Ag4Ti3Sc (I4mm, tetragonal) was studied in MACE-MPA-0 (machine-learned potential), where its V/N equals 17.9 Å³/atom.
Within r2SCAN, Ag2BeGeTe3Se (P1, triclinic) is found to have a V/N of 27.2 Å³/atom.
NbSe2 (C2/m, monoclinic) was studied in r2SCAN+D3(BJ), where its V/N equals 21.9 Å³/atom. When NbSe2 (P-6m2) is measured, the volume is 21.56 Å³/atom (diffraction).
Within HSE12s, Ga2Ti6N (P-3m1, trigonal) is found to have a V/N of 14.6 Å³/atom.
WTaZr8 (P-1, triclinic) was studied in PET-OMat-S (machine-learned potential), where its V/N equals 21.9 Å³/atom.
Within r2SCAN, Be4CdZn3S8 (P3m1) is found to have a V/N of 17.6 Å³/atom.
Ti8Fe2ZnCd (I4/mmm) was studied in PBEsol, where its V/N equals 15.2 Å³/atom.
Within LDA, Hg2Cd2SSeTe2 (Amm2, orthorhombic) is found to have a V/N of 29.6 Å³/atom.
Within MS2, Al3As2Sb (P3m1, trigonal) is found to have a V/N of 25.0 Å³/atom.
Within r2SCAN, Hg3Pb3S4Se2 (P3m1, trigonal) is found to have a V/N of 31.7 Å³/atom.
Within HSE06, TaGe2 (P6222) (at 10 GPa) is found to have a V/N of 15.1 Å³/atom. Experiment gives TaGe2 (P6222) at ambient pressure a volume of 15.79 Å³/atom (diffraction).
Within r2SCAN+D4, HgCu2SiSTe2Se (Cm, monoclinic) is found to have a V/N of 24.1 Å³/atom.
Within r2SCAN+rVV10, CoAgP (F-43m, cubic) is found to have a V/N of 15.0 Å³/atom.
Within rSCAN, Cd2Mg3S2Te3 (R3m) (+1% biaxial strain in the (0001) plane) is found to have a V/N of 30.3 Å³/atom.
Within HSE12s+SOC, RbCs2AsF6 (Fm-3m, cubic) is found to have a V/N of 21.2 Å³/atom.
Within rVV10, Sn4SeS5 (Pm, monoclinic) is found to have a V/N of 24.6 Å³/atom.
Al5RuNbTi (P4/mmm, tetragonal) was studied in PBEsol, where its V/N equals 15.2 Å³/atom.
Within PBEsol, ZnCa2Sr (P4mm, tetragonal) is found to have a V/N of 34.1 Å³/atom.
La3RuSb (Pm-3m) was studied in SCAN, where its V/N equals 31.6 Å³/atom.
Within vdW-DF-cx, NbNaO2 (R3m, rhombohedral) is found to have a V/N of 11.1 Å³/atom. Experiment gives NbNaO2 (P63/mmc) a volume of 11.01 Å³/atom (diffraction).
Lu2SiO5 (C2/c) was studied in PBEsol, where its V/N equals 11.1 Å³/atom. Experimentally, Lu2SiO5 (P21/c) has a volume of 12.04 Å³/atom (diffraction).
Within PBEsol, YCu4In (F-43m) is found to have a V/N of 15.1 Å³/atom.
AgTlGeF6 (P312) (-4.5% biaxial strain in the (0001) plane) was studied in r2SCAN, where its V/N equals 17.6 Å³/atom.
Within rigid-ion Morse (force field), Mg3Zn2O5 (C2/m) (-0.75% biaxial strain in the (010) plane) is found to have a V/N of 9.2 Å³/atom.
Within r2SCAN+D3(BJ), TiHfS4 (P2/m, monoclinic) is found to have a V/N of 21.0 Å³/atom.
Co8SiGe (P4/m, tetragonal) was studied in HSE06, where its V/N equals 11.7 Å³/atom.
TlAuMg4 (I422, tetragonal) was studied in r2SCAN+rVV10, where its V/N equals 21.9 Å³/atom.
Within AM05, AlSr2O4 (I4/mmm, tetragonal) is found to have a V/N of 12.8 Å³/atom.
Within PBEsol+D3(BJ), Na2KPO4 (I-42m, tetragonal) is found to have a V/N of 13.2 Å³/atom.
GeSi5 (P3m1, trigonal) ((0001)-plane biaxial strain: -1.5%) was studied in PBEsol, where its V/N equals 19.9 Å³/atom.
Cd2HgS2Te (P3m1, trigonal) was studied in HISS, where its V/N equals 28.1 Å³/atom.
Within r2SCAN, AgYSrSSe2 (Cmcm, orthorhombic) is found to have a V/N of 24.6 Å³/atom.